We ran DFT-r2SCAN on orthorhombic Zn2SnGeN4 in Pmn21, orthorhombic and found that its lattice thermal conductivity along the most conductive direction at 300 K (BTE, r2SCAN) is 47.48 W/(m K). When a (20-23)-oriented surface of trigonal Na7Cd2 in P-3m1, trigonal is calculated with r2SCAN+rVV10, the γ_surf is 0.33 J/m^2. We ran DFT-r2SCAN on a (100)-oriented surface of cubic Laves phase YRh2 and found that its γ_surf is 1.88 J/m^2. When MgZn4O5 in P3m1 is calculated with HISS, the calculated Eg (HISS) is 3.63 eV and the calculated smallest vertical gap relative to the band gap Eg, both from HISS is 0.00 eV. As measured, Mg0.2Zn0.8O (wurtzite, P63mc) has a band gap of 3.58 eV (film, 300 K, UV-Vis transmittance and reflectance). When monoclinic Bi2S3 in P21/c, monoclinic is calculated with r2SCAN+rVV10, the mean atomic volume is 25.6 Å³ per atom. Measurements on Bi2S3 (Pnma) find a volume of 25.35 Å³/atom (diffraction). When tetragonal SiO2 in I-42d, tetragonal is calculated with r2SCAN+rVV10, the heat of formation is -3.03 eV per atom. Experimentally, SiO2 (alpha quartz, P3121) has a formation enthalpy of -910.7 kJ/mol (single crystal, 298.15 K). When chalcopyrite MgSiAs2 is calculated with DFT-HSE06, the lattice contribution to the a-axis thermal conductivity at 300 K (HSE06 + BTE) is 19.98 W/(m K), the bb component of the lattice thermal conductivity tensor at 300 K (BTE with HSE06 force constants) is 19.98 W/(m K), the component of the lattice thermal conductivity tensor along c at 300 K (DFT-HSE06, BTE) is 19.94 W/(m K), the phonon mean free path at 50% cumulative lattice thermal conductivity at 300 K (BTE, HSE06) is 228.5 nm, the direction-averaged LTC in the isotopically pure limit at 300 K (phonon BTE at the HSE06 level) is 20.20 W/(m K) and the 4-phonon scattering normalised by total scattering for heat-transporting modes at 300 K (phonon Boltzmann equation, HSE06 hybrid DFT) is 10.8 %. When rhombohedral Ag3SnTe3 in R-3, rhombohedral is calculated with Boltzmann equation in r2SCAN+rVV10, the average frequency-normalised phonon linewidth at 300 K (Boltzmann transport, r2SCAN) is 11.53 %. We ran r2SCAN+rVV10 on monoclinic Mg2ZnS3 in Cc, monoclinic and found that its lattice thermal conductivity along the most conductive direction at 300 K (BTE, r2SCAN) is 13.83 W/(m K). We ran DFT-r2SCAN on tetragonal TaPd in P4/nmm, tetragonal and found that its ρ_calc is 14.56 g cm⁻³, its signed distance to the hull of all other phases (positive above) is -10 meV per atom, its cohesive energy is 6.40 eV per atom and its density of states at the Fermi level is 0.48 per eV per atom. We ran DFT-r2SCAN on tetragonal Mo5Ge3 in I4/mcm, tetragonal and found that its hyperbolic window width ΔE is 0.00 eV, its C* value in CIELAB colour space is 1, its lightness index L* is 80, its a* (CIE 1976 L*a*b*) is -1, its CIELAB b* is -1 and its lowest of the three principal plasma energies is 3.03 eV. We ran Boltzmann equation in r2SCAN+rVV10 on ilmenite NaBiO3 and found that its wave-like tunneling fraction of the lattice thermal conductivity at 300 K from the Boltzmann transport equation with r2SCAN is 3.64 %, its κL anisotropy (max/min) at 300 K from the r²SCAN phonon BTE is 2.51, its minimum over directions of the lattice thermal conductivity κl at 300 K from r2SCAN Boltzmann transport is 2.78 W/(m K), its average frequency-normalised phonon linewidth at 300 K (Boltzmann transport, r2SCAN) is 2.04 % and its direction-averaged lattice contribution to the thermal conductivity at 300 K from Boltzmann transport theory at the r2SCAN level is 5.58 W/(m K). We ran r2SCANh on rhombohedral V3MoO6 in R3, rhombohedral and found that its heat of formation is -2.57 eV per atom. When the (100) surface of Zr12Tl3Sn in Pmmm is calculated with DFT-r2SCAN, the γ_surf is 1.63 J/m^2. When tetragonal BaSrTi2O6 in P4/mmm, tetragonal is calculated with r2SCANh, the calculated minimum direct energy gap is 3.27 eV, the calculated band gap with SOC is 3.04 eV, the ρ_calc is 5.66 g cm⁻³ and the signed distance to the hull of all other phases (positive above) is 5 meV per atom. When Ba0.5Sr0.5TiO3 (alloy, Pm-3m) is measured, the optical gap is 3.05 eV (film, spin-coated at 5500 rpm on Si(100), annealed 850 C, reflectance Tauc plot). When BaSrTi2O6 (alloy, Pm-3m) is measured, the smallest direct gap is 3.96 eV (film, optical transmittance). When monoclinic Y5Sc4GaGe3 in Cm, monoclinic is calculated with DFT-r2SCAN, the bulk modulus B is 70 GPa. When tetragonal CdP2 in I4122, tetragonal is calculated with r2SCAN+rVV10, the bulk modulus B is 56 GPa. We ran DFT-r2SCAN on monoclinic Cu2CdSiTe2S2 in C2, monoclinic and found that its lattice thermal conductivity along the most conductive direction at 300 K (BTE, r2SCAN) is 3.90 W/(m K). When monoclinic BaSn2Bi in Cm, monoclinic is calculated with r2SCAN, from the Fermi surface, the ⟨ωp⟩ is 2.83 eV. When BaZrF6 in Cmme is calculated with r2SCAN+rVV10, the ρ_calc is 4.86 g cm⁻³, the signed distance to the hull of all other phases (positive above) is 16 meV per atom and the cohesive energy is 5.90 eV per atom. We ran DFT-r2SCAN on Ca3Al4Si6 in P-3m1 and found that its net magnetization is 0.00 μ_B/atom. When a (311)-oriented surface of rock-salt InTe is calculated with r2SCAN+rVV10, the work function φ is 4.48 eV. When orthorhombic Ca4SbBr5 in Cmmm, orthorhombic is calculated with r2SCAN+rVV10, the bulk modulus B is 30 GPa. When LiSiBO4 in I-4 is calculated with DFT-r2SCAN, the lattice thermal conductivity along the most conductive direction at 300 K (BTE, r2SCAN) is 28.43 W/(m K).